crystal	space group	system	experiment	method	remark	result
lead zinc iodide PbZnI₄	P3m1	+2.4% biaxial strain in the (0001) plane	-	DFT (PBEsol)	-	direction-averaged hole mass mh (harmonic mean) 0.633 m_e
rubidium auride	Pm3̄m	-	-	r2SCAN meta-GGA	-	isotropic shear modulus μ (Hill approximation) 9.16 GPa; VRH-averaged elastic modulus E 23.06 GPa; second-order elastic constant C11 25.45 GPa; second-order elastic constant C12 11.26 GPa; second-order elastic constant C44 10.86 GPa
titanium tin sulfide TiSn₄S₁₀	P3̄m1	-	-	DFT-LDA	-	direction-averaged hole mass mh (harmonic mean) 1.242 m_e
calcium lead zirconium oxide CaPbZr₂O₆	P4/mmm	-	-	DFT (PBEsol)	doubtful	direction-averaged hole mass mh (harmonic mean) 1.797 m_e
sodium manganese oxide Na₂Mn₅O₁₀	P1̄	-	-	r2SCAN meta-GGA	-	total magnetic moment per atom 1.00 μB/atom
ordered Zr₀.₇₅Ti₀.₂₅O₂	Amm2	-	-	r2SCAN meta-GGA	doubtful	effective mass of electrons 2.51 m_e
cubic perovskite calcium metastannate	Pm3̄m	-	-	PET-OMat-S (machine-learned potential)	-	frequency of the lowest Γ-point optical mode (negative values denote imaginary frequencies) -137.8 cm⁻¹
SiS2-type beryllium diiodide	-	-	volume = 34.29 Å³/atom (diffraction)	PBE+D3(BJ)	-	mean atomic volume 33.4 Å^3/atom